Ba (Im-3m): theory against experiment

Bulk modulus: calculated: rVV10 10.1 GPa; hybrid DFT (HSE06) 8.45 GPa; RPBE 7.91 GPa; PBE0 8.84 GPa; DFT (r2SCAN) 8.5 GPa; DFT (LDA) 10.34 GPa; PET-OMAD-S (machine-learned potential) 6.88 GPa; DFT (PBEsol) 9.27 GPa; r²SCAN+rVV10 8.75 GPa; DFT (PBE) 8.81 GPa; r²SCAN+D4 8.57 GPa; PET-OMat-S (machine-learned potential) 8.5 GPa; WC 9.4 GPa; r²SCAN0 8.96 GPa | expt.: 9.3 GPa (quoted experiment); 10.3 GPa (bcc, 298 K, annealed); 10.5 GPa (isothermal); 9.61 GPa (298 K)
Thermal expansion at 300 K: calculated: DFT (LDA) 13.07 10⁻⁶/K; PET-OMAD-S (machine-learned potential) 36.79 10⁻⁶/K; DFT (PBEsol) 18.85 10⁻⁶/K; DFT (r2SCAN) 19.61 10⁻⁶/K; DFT (PBE) 22.29 10⁻⁶/K | expt.: 19 10⁻⁶/K (bcc, 273 to 373 K); 18 10⁻⁶/K (273 to 373 K)
Resistivity at 300 K: calculated: DFT (r2SCAN) 24.8 μΩ cm; DFT (PBEsol) 30.29 μΩ cm | expt.: 34 μΩ cm (bcc, 300 K); 36 μΩ cm (293 K, electrical conductivity); 33.2 μΩ cm (polycrystal, 293 K, handbook value); 34.3 μΩ cm (300 K, 99.5% purity)
Band gap: calculated: DFT (LDA) 0.00 eV; LAK 0.00 eV; RPBE 0.00 eV; DFT (r2SCAN) 0.00 eV; PBE+SOC 0.00 eV; PBE+D3(BJ) 0.00 eV; r²SCAN+D4 0.00 eV; DFT (PBEsol) 0.00 eV; AM05 0.00 eV; PBE+D3 0.00 eV; WC 0.00 eV; LDA (VWN) 0.00 eV; hybrid DFT (HSE06) 0.00 eV; DFT (PBE) 0.00 eV | expt.: 0 eV (bcc, a metal, no gap)
Lattice constant a: calculated: revTPSS 4.977 Å; PBE0 5.121 Å; DFT (PBE) 5.019 Å; DFT (r2SCAN) 5.067 Å; r²SCANh 5.107 Å; r²SCAN0 5.139 Å; rVV10 4.928 Å; DFT (LDA) 4.757 Å; r²SCAN+D4 5.045 Å; hybrid DFT (HSE06) 5.118 Å; r²SCAN+rVV10 5.006 Å; DFT (PBEsol) 4.881 Å; LAK 5.158 Å; MS2 5.03 Å | expt.: 5.025 Å (cI2)
Young's modulus: calculated: hybrid DFT (HSE06) 13.5 GPa; BLYP 11.9 GPa; vdW-DF-cx 15.4 GPa; DFT (LDA) 16.61 GPa; MACE-MPA-0 (machine-learned potential) 13.98 GPa; DFT (r2SCAN) 14.83 GPa; PBE0 12.9 GPa; DFT (PBEsol) 15.55 GPa; r²SCANh 14.4 GPa; rev-vdW-DF2 14.9 GPa; r²SCAN+rVV10 15 GPa; AM05 14.3 GPa; PET-OMAD-S (machine-learned potential) 12.57 GPa; DFT (PBE) 14.14 GPa | expt.: 12.85 GPa (bcc (A2), 298 K)